Computed values

compound	symmetry	method	remark	result	experiment
B5 Ba1 K1 O9	P21/c	PBE+D3	-	lattice constant a 6.712 Å; lattice constant b 14.548 Å; lattice constant c 8.460 Å; cell angle β 104.74 degrees	-
α-Na3PS4	-	PBE+D3	-	lattice constant a 6.832 Å; lattice constant c 6.956 Å	a = 6.959, c = 7.083 Å (300 K, diffraction)
In1 La4 S9 Sb1	P41212	PBEsol	-	lattice constant a 10.170 Å; lattice constant c 28.055 Å	a = 10.273, c = 28.312 Å (293 K, diffraction)
Li2 Mo2 O11 Se2	Pmn21	B3LYP	-	lattice constant a 8.389 Å; lattice constant b 16.946 Å; lattice constant c 19.573 Å	-
ilmenite NaBiO3	R-3	revPBE+D3	-	lattice constant a 5.631 Å; lattice constant c 15.861 Å	a = 5.56, c = 16.02 Å (diffraction)
rutile-type RuO2	-	r2SCAN	-	lattice constant a 4.496 Å	a = 4.49, c = 3.106 Å
Cs2 In2 O16 Te6	P-1	rVV10	-	lattice constant a 5.894 Å; lattice constant b 7.778 Å; lattice constant c 11.388 Å; cell angle α 80.13 degrees; cell angle β 89.33 degrees; cell angle γ 68.17 degrees	-
CrB-type ScSi	-	B3LYP	-	lattice constant a 4.027 Å; lattice constant b 9.938 Å; lattice constant c 3.678 Å	a = 3.988, b = 9.882, c = 3.659 Å (powder, experimental cell quoted from ICSD 42946, on the paper's own axes)
In1 Na1 Se2	R-3m	BEEF-vdW	-	lattice constant a 4.062 Å; lattice constant c 21.125 Å	a = 3.972, c = 20.89 Å (CsCl2I type)
Ho1 Ir1	Pm-3m	PBEsol	-	lattice constant a 3.360 Å	a = 3.383 Å (diffraction)
lacunar spinel GaV4Se8	F-43m	BLYP	-	lattice constant a 10.496 Å	a = 10.135 Å (diffraction)
La5Si3	I4/mcm	BEEF-vdW	-	lattice constant a 8.018 Å; lattice constant c 13.930 Å	a = 7.953, c = 14.04 Å (Cr5B3 type)
Ba1 Mn2 P2	I4/mmm	PBE+U	-	lattice constant a 4.163 Å; lattice constant c 13.289 Å	a = 4.038, c = 13.065 Å (ThCr2Si2-type tetragonal, 300 K, powder XRD)
δ-Y2S3	P21/m	vdW-DF2	-	lattice constant a 10.361 Å; lattice constant b 4.109 Å; lattice constant c 18.101 Å; cell angle β 98.59 degrees	-
cubic spinel ZnGa2O4	-	BLYP	-	lattice constant a 8.532 Å	a = 8.334 Å (spinel, single crystal, 298 K)
CuSO4·5H2O	P-1	revTPSS	-	lattice constant a 5.988 Å; lattice constant b 6.074 Å; lattice constant c 11.134 Å; cell angle α 78.08 degrees; cell angle β 81.95 degrees; cell angle γ 73.64 degrees	a = 5.968, b = 6.096, c = 10.637 Å (single crystal, 100 K, single-crystal X-ray diffraction, on the paper's own axes)
MgAgAs-type ErPdSb	-	AM05	-	lattice constant a 6.460 Å	a = 6.472 Å (single crystal, single-crystal X-ray diffraction)
Heusler Co2VGa	-	revPBE+D3	-	lattice constant a 5.672 Å	a = 5.786 Å (298 K)
Zn2MoO4(TeO3)	P21	r²SCAN+D3	D3 may have made this false	lattice constant a 5.152 Å; lattice constant b 8.296 Å; lattice constant c 7.212 Å; cell angle β 98.99 degrees	-
α-Na2B4O7	P-1	PBE	-	lattice constant a 6.624 Å; lattice constant b 8.785 Å; lattice constant c 10.655 Å; cell angle α 93.29 degrees; cell angle β 94.32 degrees	-
zinc-blende GaP	F-43m	optB88-vdW	-	lattice constant a 5.506 Å	a = 5.45 Å (300 K)
portlandite Ca(OH)2	-	vdW-DF3-opt2	-	lattice constant a 3.572 Å; lattice constant c 4.795 Å	a = 3.592, c = 4.906 Å (Cd(OH)2 type, 293 K, neutron diffraction)
Eu1 Mg2 Sb2	P-3m1	PBEsol	-	lattice constant a 4.669 Å; lattice constant c 7.505 Å	a = 4.695, c = 7.724 Å (X-ray diffraction)
rock-salt SrO	Fm-3m	r²SCAN0	-	lattice constant a 5.137 Å	a = 5.16 Å (rocksalt, 298 K)